Calculated properties

Zr6In2N in Fm-3m, (311) surface / r2SCAN / vacuum work function: 3.6 eV
PtLi2Si3 in P63/mmc / r2SCAN / average volume per atom: 14 A^3/atom
chalcopyrite MgSiN2 / r²SCANh / calculated direct gap E_g^dir: 4.99 eV / density ρ: 3.18 g cm⁻³ / energy above the lowest-energy combination of other phases: 34 meV/atom; vs measured: MgSiN2 (Pna21): smallest direct gap = 6.35 eV (film, optical transmittance), density = 3140 kg/m³ (ceramic, 300 K)
Hf2AsN2 in R-3m / vdW-DF3-opt2 / ΔE_f: -1.1 eV atom⁻¹
Bi2Ti3O9 in C2/c / r²SCANh (remark: with spin-orbit coupling) / energy above the lowest-energy combination of other phases: 56 meV/atom
rock-salt NbC in Fm-3m, spin-orbit: if heavy / r2SCAN / logarithmically averaged phonon energy ħω_log: 24.8 meV / clean-limit λ_L (r2SCAN, SOC-corrected where applicable): 36 nm / ξ_0 (clean limit, r2SCAN + any SOC correction): 33 nm / relative width of the superconducting gap distribution on the Fermi surface in r2SCAN, with any spin-orbit coupling correction: 28 % / r2SCAN λ⟨ω²⟩ with spin-orbit correction where applied: 1353 meV²
SnHfO4 in P2/c / r2SCAN / κ_lat along the a axis at 300 K from the phonon Boltzmann equation in r2SCAN: 17.33 W m⁻¹ K⁻¹ / κ_L along b at 300 K (r2SCAN, phonon BTE): 12.66 W m⁻¹ K⁻¹ / lattice thermal conductivity along the c axis at 300 K (BTE, r2SCAN): 17.91 W m⁻¹ K⁻¹ / thermal-conductivity-weighted median phonon mean free path at 300 K from r2SCAN BTE calculations: 76.9 nm / κ_L (avg., isotopically pure, 300 K, r2SCAN-BTE): 16.15 W m⁻¹ K⁻¹ / r2SCAN BTE 4ph share of heat-carrying phonon scattering at T = 300 K: 2.8 %
Ta2HfSb(010) surface in Cmcm / PBEsol / vacuum work function: 3.5 eV
hexagonal Li2O2 in P63/mmc, temperature: 300, grain: 20 / r2SCAN / maximum directional lattice thermal conductivity at 300 K from the Boltzmann transport equation with r2SCAN: 7.34 W m⁻¹ K⁻¹ / κ_L (avg., isotopically pure, 300 K, r2SCAN-BTE): 6.86 W m⁻¹ K⁻¹ / r2SCAN BTE 4ph share of heat-carrying phonon scattering at T = 300 K: 18.2 % / thermal-conductivity-weighted median phonon mean free path at 300 K from r2SCAN BTE calculations: 6.2 nm / κ_lat along the a axis at 300 K from the phonon Boltzmann equation in r2SCAN: 7.34 W m⁻¹ K⁻¹ / κ_L along b at 300 K (r2SCAN, phonon BTE): 7.34 W m⁻¹ K⁻¹
ScHf3N4 in P4/nmm / LDA / shear modulus μ: 182 GPa / Young's modulus E: 451 GPa
Sn2Ba6NBr in P21/c / HSEsol / net magnetization: 0.0 Bohr magnetons per atom
Rh7As5Se11 in R3, temperature: 600, bands: hse06, carriers: electrons, doping: 19 / strained cells' stresses (r²SCAN) / P-wave modulus (AMSET input): 217 GPa
Ti4CP3 in P-3m1, spin-orbit: if heavy / isotropic Eliashberg theory in r²SCAN / T_c from the isotropic Eliashberg equations using r2SCAN with any SOC correction applied: 0.0 K
Zr8C2N3 in C2/m / r2SCAN / average volume per atom: 15 A^3/atom
AlWO4 in C2/m / r²SCAN+U / density ρ: 7.67 g cm⁻³ / energy above the lowest-energy combination of other phases: -18 meV/atom; vs measured: density = 7.69 g/cm³ (single crystal)
half-Heusler IrTaGe / HSE06 / ΔE_f: -0.8 eV atom⁻¹
KSiB3 in R-3m / r²SCAN+rVV10 / ΔE_f: -0.1 eV atom⁻¹
TlYTe4 in I4/mcm / r2SCAN / net magnetization: 0.0 Bohr magnetons per atom
MoSrO4 in P21/c / r²SCAN+U / shear modulus μ: 24 GPa / Young's modulus E: 63 GPa; vs measured: MoSrO4 (I41/a): shear modulus = 33 GPa, Young's modulus = 87 GPa
Bi2LaTe4I in R3m / optB86b-vdW / ΔE_f: -0.6 eV atom⁻¹
Ir2CdTe4 in Fd-3m / r2SCAN / ΔE_f: -0.4 eV atom⁻¹
SrZnAl3 in I4mm / r2SCAN / shear modulus μ: 50 GPa / Young's modulus E: 118 GPa
Ac2Te3S2 in Cmmm / r2SCAN / majority-minus-minority spin polarisation of the current: 0.00 % / lowest plasma frequency ω_p along any direction: 0.13 eV / largest principal value of the plasma frequency tensor: 7.19 eV / ρ_0λ: 23.0 10⁻¹⁶ Ω m² / resistivity–mean free path product along the most favorable axis: 15.2 10⁻¹⁶ Ω m² / root-mean-square band velocity at E_F: 15.21 10⁵ m/s
Al2Mg4Te7 in C2 / HSE06 / calculated bandgap energy: 2.9 eV